Simulation summary

Q: What does LDA give for Sc2InN3 [Immm]?
A: The calculated largest energy gap near the Fermi level is 1.043 eV and the calculated gap between the highest occupied and lowest unoccupied levels is 1.043 eV.

Task: estimate the HSE06@PBE result for the point defect O_Cl in Cs₂LiInCl₆ [No. 225] (with 8.33% oxygen) (remark: doubtful).
Answer: calculated largest energy gap near the Fermi level 2.614 eV

Task: estimate the r²SCAN result for the point defect I_Se (next to 3 Bi) in a sheet of Bi₃SbSe₃Te₃ (1 out of 6).
Answer: calculated largest energy gap near the Fermi level 0.903 eV and calculated gap between the highest occupied and lowest unoccupied levels 0.000 eV

Task: estimate the r²SCAN result for the point defect P_Se in Mg₃S₂Se [No. 164] (1 out of 4) (remark: doubtful: the moment doesn't fit the electron count, so bands are partly filled on this k-mesh).
Answer: calculated largest energy gap near the Fermi level 1.860 eV and calculated gap between the highest occupied and lowest unoccupied levels 0.000 eV

As measured, Mg0.2Zn0.8O (wurtzite, P63mc) has a band gap of 3.58 eV (film, 300 K, UV-Vis transmittance and reflectance).
Task: estimate the LDA result for a neutral O vacancy (site 3 of 5) in MgZn4O5 [R3m] (30-atom cell).
Answer: calculated largest energy gap near the Fermi level 1.678 eV and calculated gap between the highest occupied and lowest unoccupied levels 1.678 eV

Experimentally, undoped S (Fddd) has a band gap of 2.65 eV (direct).
Q: What does GGA-PBE give for the point defect Sb_S in sulfur (S) [No. 154] (1 out of 27)?
A: The calculated largest energy gap near the Fermi level is 0.906 eV and the calculated gap between the highest occupied and lowest unoccupied levels is 0.713 eV.

Q: What does GGA-PBEsol give for Ta substituting for Ti in TiWO5 [Pmc21] (1 in 4)?
A: The calculated largest energy gap near the Fermi level is 2.338 eV and the calculated gap between the highest occupied and lowest unoccupied levels is 0.000 eV.

Q: What does r²SCAN give for a sheet of BiSbSe2Te?
A: The calculated largest energy gap near the Fermi level is 1.104 eV and the calculated gap between the highest occupied and lowest unoccupied levels is 1.104 eV.

Task: estimate the PBE0 result for the point defect P_Se in Tl₃VSe₄ [No. 217] (with 12.5% phosphorus) (remark: doubtful: the k-mesh, or the interpolation on it, may be too coarse).
Answer: calculated largest energy gap near the Fermi level 1.571 eV, total magnetic moment per cell 0.250 Bohr magnetons and max. atomic spin moment m_s 0.125 Bohr magnetons

Experiment gives Si0.5Ge0.5 (alloy, amorphous) an optical gap of 1.43 eV (film, hydrogenated a-Si,Ge:H, about 50 at.% Ge, magnetron sputtered, Tauc plot).
Q: What does GFN1-xTB (tight binding) give for SiGe [P3m1]?
A: The calculated largest energy gap near the Fermi level is 0.313 eV and the calculated gap between the highest occupied and lowest unoccupied levels is 0.313 eV.

Task: estimate the r²SCAN result for the neutral point defect v_O (site 1 of 3) in Ge₃SiO₈ [No. 71] (36-atom simulation cell).
Answer: calculated largest energy gap near the Fermi level 2.417 eV and calculated gap between the highest occupied and lowest unoccupied levels 2.417 eV

Task: estimate the LDA result for a neutral Si vacancy (site 1 of 5) in SnSi5C6 [P3m1] (48-atom cell).
Answer: calculated largest energy gap near the Fermi level 0.766 eV and calculated gap between the highest occupied and lowest unoccupied levels 0.000 eV

Q: What does RPBE give for the neutral point defect v_Al (next to 2 As and 2 Sb) in GaAl₄As₃Sb₂ [No. 8] (30-atom simulation cell)?
A: The calculated largest energy gap near the Fermi level is 0.502 eV and the calculated gap between the highest occupied and lowest unoccupied levels is 0.000 eV.

Task: estimate the GGA-PBEsol result for Nb substituting for Ti in TiSi3O8 [P2/m] (1 in 4).
Answer: calculated largest energy gap near the Fermi level 1.060 eV and calculated gap between the highest occupied and lowest unoccupied levels 0.000 eV

Task: estimate the HSE result for Sn substituting for Bi in a sheet of MnBi2Te4 (25% Sn).
Answer: calculated largest energy gap near the Fermi level 0.481 eV, calculated gap between the highest occupied and lowest unoccupied levels 0.000 eV, total magnetic moment per cell 9.037 Bohr magnetons and max. atomic spin moment m_s 4.478 Bohr magnetons

Q: What does HSE06@PBE give for the neutral point defect Ge_Si in Ge₃Si₃N₈ [No. 174] (28-atom simulation cell)?
A: The calculated largest energy gap near the Fermi level is 4.729 eV and the calculated gap between the highest occupied and lowest unoccupied levels is 4.729 eV.